- Hf2WAl3 (#166): DFT (r2SCAN) atomic volume 17 Å³ per atom
- YCoGa5 (#123): DFT (r2SCAN) reflectivity at 450 nm 61 %, reflectivity at 550 nm 55 %, reflectivity at 633 nm 51 %, reflectivity at 650 nm 52 %
- Y2FeCo3 (#194): DFT (r2SCAN) magnetization 0.71 T, spin polarization ratio at the Fermi level -55 %
- CaTiN2 (#59): DFT (r2SCAN) energy separation between the two highest valence bands 0.03 eV
- Ba2Cu6GaSi (#166): DFT (r2SCAN) number of electrons in occupied 4p states per Ga atom 3.2, occupied Ga 4p band center relative to the Fermi level -2.27 eV, number of electrons in occupied 3p states per Si atom 3.8, occupied Si 3p band center relative to the Fermi level -3.38 eV
- DyAgSn (#186): DFT (r2SCAN) Vzz(Ag) 1.42 ×10²¹ V/m², (Vxx − Vyy)/Vzz at the Ag site 0.00, Vzz(Sn) 5.98 ×10²¹ V/m², (Vxx − Vyy)/Vzz at the Sn site 0.00
- LiCa2InGe2 (#62): DFT (r2SCAN) atomic volume 22 Å³ per atom [observed: volume = 22.66 Å³/atom (223 K, diffraction)]
- SrFeSbO5 (#15): r2SCAN+U calculated Eg (direct) 2.93 eV, calculated energy gap including spin-orbit interaction 2.93 eV
- PtAg4Au (#123): DFT (r2SCAN) Re(ε) at 633 nm -13, imaginary part of the relative permittivity at 633 nm 9.5
- KPaAs2 (#166): r2SCAN+rVV10 shortest Pa–As distance 2.85 Å, shortest K–As distance 3.38 Å
- Na2YAcF8 (#119): DFT (r2SCAN) number of electrons in occupied 4d states per Y atom 0.9, occupied Y 4d band center relative to the valence band maximum -2.02 eV, number of electrons in occupied 6d states per Ac atom 0.9, occupied Ac 6d band center relative to the valence band maximum -1.93 eV, number of electrons in occupied 5f states per Ac atom 0.4, occupied Ac 5f band center relative to the valence band maximum -1.32 eV
- C24H20BRb (I-42m): r2SCAN+rVV10 shifted to the HSE06 gap long-wavelength refractive index 1.76, high-frequency dielectric constant 3.09, RI at 589 nm 1.81, double refraction at long wavelengths 0.076, birefringence at 589 nm 0.086, reciprocal dispersive power 22
- KTlSrCl6 (#163): r2SCAN+rVV10 Vzz(Sr) 2.73 ×10²¹ V/m², (Vxx − Vyy)/Vzz at the Sr site 0.00, absolute value of the nuclear quadrupole coupling constant of strontium 20.1 MHz, highest ν_NQR(Sr) 3.35 MHz, Vzz(Cl) 12.6 ×10²¹ V/m², (Vxx − Vyy)/Vzz at the Cl site 0.32
- Ni14IrGe (#38): DFT (r2SCAN) D(EF) with spin-orbit interaction 1.08 per eV per atom
- Na3Pb2TcO6 (#12): DFT (r2SCAN) shortest Tc–O distance 2.00 Å, shortest Na–O distance 2.34 Å, shortest Pb–O distance 2.44 Å
- W2MoTe4Se2 (#156): r2SCAN+rVV10 shortest Mo–Se distance 2.56 Å, shortest W–Te distance 2.71 Å